Computed values

crystal & symmetry & case & theory & volume [Å³ per atom] & measured \\
\hline
Rh$_3$Pt$_3$Au$_2$Zn$_4$ & I4/mmm, No. 139 & - & PET-OMAD-S (machine-learned potential) & 14.2 & - \\
GeO2 & I4/m & - & SevenNet-0+D3(BJ) (machine-learned potential) & 11.7 & GeO2 (P42/mnm): volume = 9.26 Å³/atom (diffraction) \\
NbAs$_2$ (niobium diarsenide) & C2/m, No. 12 & under biaxial strain of +3% in the (100) plane & N12 & 17.9 & unstrained NbAs2 (C2/m): volume = 18.01 Å³/atom (295 K, diffraction) \\
Sr$_2$PdPtH$_8$ & C2/m, No. 12 & - & MS1 & 12.6 & - \\
Hg$_2$Cd$_2$Se$_3$Te & P$\bar{4}$m2, No. 115 & - & DFT-LDA & 29.1 & - \\
Y2NiZn & P4/mmm & - & DFT (r2SCAN) & 20.8 & - \\
RuCu$_2$Al & Pmmm, No. 47 & - & DFT-LDA & 12.1 & - \\
ZrMoS$_4$ & Cm, No. 8 & - & vdW-DF3-opt1 & 19.2 & - \\